formula & space group & case & theory & remark & result & observed \\
\hline
orthorhombic Pb5CdS3Se3 & Pmm2 & I_S defect (site 1 of 3), 1 in 6 & HSE06 & - & calculated largest spacing between adjacent energy levels near the Fermi level 0.912 eV; calculated HOMO-LUMO gap 0.000 eV & - \\
monoclinic SrCa5S6 & C2/m & Bi_S defect (site 1 of 2), 1 in 18 & HSE06 & - & calculated largest spacing between adjacent energy levels near the Fermi level 1.177 eV; calculated HOMO-LUMO gap 0.649 eV; M_tot per cell 1 Bohr magnetons; largest on-site spin moment 0.436 Bohr magnetons & - \\
orthorhombic TlPS3 & Immm & v_S[0] defect (2-fold site), 40-atom cell & r2SCAN & - & calculated largest spacing between adjacent energy levels near the Fermi level 2.028 eV; calculated HOMO-LUMO gap 2.028 eV & - \\
hexagonal AuCuGa2O4 & P-6m2 & - & HSE12s & - & calculated largest spacing between adjacent energy levels near the Fermi level 1.764 eV; calculated HOMO-LUMO gap 1.764 eV & - \\
monoclinic Na5NpO6 & C2/m & K_Na defect (site 3 of 3), 1 in 15 & PBEsol+U & - & calculated largest spacing between adjacent energy levels near the Fermi level 2.701 eV; calculated HOMO-LUMO gap 2.701 eV & - \\
CuCoSnS4 & Imma & Al substituting for Co, 1 in 4 & r²SCAN+rVV10 & - & calculated largest spacing between adjacent energy levels near the Fermi level 0.552 eV; calculated HOMO-LUMO gap 0.552 eV & - \\
monoclinic SrAgVO4 & P2_1/m & Ti_V defect, 1 in 4 & HSE06 & - & calculated largest spacing between adjacent energy levels near the Fermi level 2.501 eV; calculated HOMO-LUMO gap 1.408 eV; M_tot per cell 1 Bohr magnetons; largest on-site spin moment 0.397 Bohr magnetons & - \\
RbScGeBr6 & P312 & In substituting for Sc, 1 in 6 & DD-RSH-CAM & - & calculated largest spacing between adjacent energy levels near the Fermi level 4.561 eV; calculated HOMO-LUMO gap 4.561 eV & - \\
keutschite (AgCu2AsS4) & - & H_i[0] defect, 40-atom cell & MGGAC & - & calculated largest spacing between adjacent energy levels near the Fermi level 0.750 eV; calculated HOMO-LUMO gap 0.000 eV & - \\
rhombohedral ordered Y3Sc0.5Al0.5N4 & R-3m & - & optB88-vdW & - & calculated largest spacing between adjacent energy levels near the Fermi level 0.281 eV; calculated HOMO-LUMO gap 0.281 eV & - \\
tetragonal BeCdGeO4 & I-4 & In_Ge defect, 1 in 5 & HSE06 & - & calculated largest spacing between adjacent energy levels near the Fermi level 2.946 eV; calculated HOMO-LUMO gap 0.554 eV; M_tot per cell 1 Bohr magnetons; largest on-site spin moment 0.186 Bohr magnetons & - \\
La4N2Se3 & C2/c & - & r²SCAN+D4 & - & calculated largest spacing between adjacent energy levels near the Fermi level 1.932 eV; calculated HOMO-LUMO gap 1.932 eV & - \\
tetragonal iron trigallide & P4_2/mnm & - & CAM-B3LYP & - & calculated largest spacing between adjacent energy levels near the Fermi level 3.212 eV; calculated HOMO-LUMO gap 3.212 eV & - \\
Ca2MnTaO6 & P21/m & - & HSE06 & doubtful & calculated largest spacing between adjacent energy levels near the Fermi level 1.774 eV & - \\
monoclinic gadolinium oxide & - & As_O defect (site 3 of 5), 1 in 18 & HSE06 & - & calculated largest spacing between adjacent energy levels near the Fermi level 2.310 eV; calculated HOMO-LUMO gap 1.028 eV; M_tot per cell 83 Bohr magnetons; largest on-site spin moment 6.852 Bohr magnetons & Gd2O3 (C2/m): optical gap = 5.1 eV (roughly, at an unstated temperature, by electron energy-loss spectroscopy, on a thinned polycrystal) \\
wurtzite InP & P63mc & Li substituting for In, 1 in 18 & r2SCAN & - & calculated largest spacing between adjacent energy levels near the Fermi level 1.204 eV; calculated HOMO-LUMO gap 0.000 eV & InP (P63mc): band gap = 1.42 eV (nanostructure, 300 K, photoluminescence) \\
SiO2 & I-42d & Fe substituting for Si, 6.25% Fe & HSE06 & doubtful & calculated largest spacing between adjacent energy levels near the Fermi level 2.359 eV & undoped SiO2 (phase not stated): band gap = 9.0 eV (indirect) \\
tetragonal Cs2MnF5 & P4/mmm & - & HSE03 & not the ground state; doubtful & calculated largest spacing between adjacent energy levels near the Fermi level 3.017 eV & - \\
orthorhombic In4Al2P3As3 & Pmm2 & Sn_P defect (site 2 of 3), 1 in 6 & r2SCAN & - & calculated largest spacing between adjacent energy levels near the Fermi level 0.593 eV; calculated HOMO-LUMO gap 0.000 eV & - \\
monoclinic ordered Ga0.25Al0.75N & Cc & v_Al[0] defect (site 2 of 3), 32-atom cell & HSE06 & doubtful: the moment doesn't fit the electron count, so bands are partly filled on this k-mesh & calculated largest spacing between adjacent energy levels near the Fermi level 1.624 eV; calculated HOMO-LUMO gap 0.000 eV; M_tot per cell 1.5 Bohr magnetons; largest on-site spin moment 0.610 Bohr magnetons & Ga0.25Al0.75N (alloy, P63mc): band gap = 5.2 eV (film, doped, 295 K, photoluminescence) \\
monoclinic C3Se2Cl4 & P2_1/m & - & rVV10 & - & calculated largest spacing between adjacent energy levels near the Fermi level 1.628 eV; calculated HOMO-LUMO gap 1.628 eV & - \\
TiSi7C8 & Cm & neutral Ti interstitial, 64-atom cell & DD-PBE0 & - & calculated largest spacing between adjacent energy levels near the Fermi level 1.572 eV; calculated HOMO-LUMO gap 0.661 eV & - \\
BeZnS2 & Pna21 & - & HSE06 & - & calculated largest spacing between adjacent energy levels near the Fermi level 4.652 eV; calculated HOMO-LUMO gap 4.652 eV & - \\
AcCuTeO6 & P312 & - & HSE06 & - & calculated largest spacing between adjacent energy levels near the Fermi level 2.605 eV; calculated HOMO-LUMO gap 2.605 eV; largest on-site spin moment 1.105 Bohr magnetons & - \\